First-principles data

TiBi2 (Fddd, orthorhombic) by r2SCAN meta-GGA → net magnetic moment 0.00 μB per atom
Ga4(NH3)(NH2)Cl9 (P1, triclinic) by HSE06 hybrid DFT → calculated least direct gap 5.35 eV
CrB-type calcium monosilicide (Cmcm, orthorhombic) by r2SCAN meta-GGA → resistivity at 300 K of a square wire 8 nm wide in r2SCAN 42.3 μΩ cm
Rb2WO4 (rubidium tungstate) (C2/m, monoclinic) by r2SCAN meta-GGA → volume 20.4 Å³ per atom [expt.: volume = 20.38 Å³/atom (diffraction)]
Cu2P2SeS (P21, monoclinic) by r2SCAN meta-GGA → formation energy -0.20 eV per atom
Li3H2F (P-3m1, trigonal) by r2SCAN meta-GGA (remark: without LO-TO splitting) → highest zone-center phonon frequency 1144 cm⁻¹
MoB2O6 (Cm, monoclinic) by r2SCAN meta-GGA → electronic permittivity 3.33
Li4BaN2 (Pmmm) by r2SCAN meta-GGA → quadrupole resonance frequency of ⁷Li 0.395 MHz, quadrupole coupling of ⁷Li 0.790 MHz
LiBi2 (I4/mmm, tetragonal) by r2SCAN+rVV10 → formation energy -0.20 eV per atom
LiAgF4 (Pbam, orthorhombic) by r2SCAN meta-GGA → density 4.30 g/cm³, cohesive energy 3.18 eV/atom
FrLi(N3)2 (I-42d) by G0W0 with spin-orbit coupling → calculated band gap 7.55 eV
SrRhIO6 (P312, trigonal) by r2SCAN meta-GGA → electronic permittivity 4.40
CoGaCrS4 (P3m1, trigonal) by r2SCAN+rVV10 → formation energy -0.76 eV per atom
LiWO2N (Cc) by r2SCAN+rVV10 → net magnetic moment 0.00 μB per atom
Ca2BeTiO5 (Imma, orthorhombic) by r2SCAN meta-GGA → volume 10.9 Å³ per atom
SrCuO2 (Cmcm, orthorhombic) by vdW-DF-cx → density 5.39 g/cm³, states at Fermi level 0.174 per eV per atom [expt.: density = 5.32 g/cm³ (single crystal, X-ray density)]
WO3 (C2) by r2SCAN+U → density 6.90 g/cm³ [expt.: WO3 (P21/c): density = 7.16 g/cm³]
KSb(PO4)2 (R-3), temperature: 300, mass of: K, mass: 7.0 by Boltzmann equation in r2SCAN, with K's mass set to 7 → mean lattice thermal conductivity at 300 K by the Boltzmann equation in r2SCAN, with one element's mass changed 3.21 W/(m K), lattice thermal conductivity in its best direction at 300 K by the Boltzmann equation in r2SCAN, with one element's mass changed 4.34 W/(m K), lattice thermal conductivity in its worst direction at 300 K by the Boltzmann equation in r2SCAN, with one element's mass changed 0.96 W/(m K), ratio of the best direction's lattice thermal conductivity to the worst's at 300 K by the Boltzmann equation in r2SCAN, with one element's mass changed 4.54, mean lattice thermal conductivity with one isotope of each element at 300 K by the Boltzmann equation in r2SCAN, with one element's mass changed 3.22 W/(m K), mean width of the phonons, as a share of their frequency, at 300 K by the Boltzmann equation in r2SCAN, with one element's mass changed 4.5 %
PtInTe (F-43m, cubic), wavelength: 633, thickness: 10 by GGA-PBEsol → contrast of the reflectance between polarisations at 633 nm 0 points
Ba2SrUO6 (R-3, rhombohedral) by r2SCAN+rVV10 → density 6.72 g/cm³, energy above competing phases 7 meV/atom, cohesive energy 6.34 eV/atom
CaSnP2Se6 (P21) by HSE06 hybrid DFT → calculated least direct gap 2.52 eV
RbNbO2Cl2 (Amm2, orthorhombic) by r2SCAN meta-GGA → formation energy -2.38 eV per atom
Sn2O3 (P21/c) by r2SCAN with independent particles and HSE06's gap → electronic permittivity by independent particles 4.82, spread of the onset of absorption between polarisations 0.37 eV, limiting solar efficiency of a film 500 nm thick 6.7 %, absorption coefficient at 589 nm 0.00 per μm
Ba2NiCu (P63/mmc) by r2SCAN meta-GGA → volume 34.3 Å³ per atom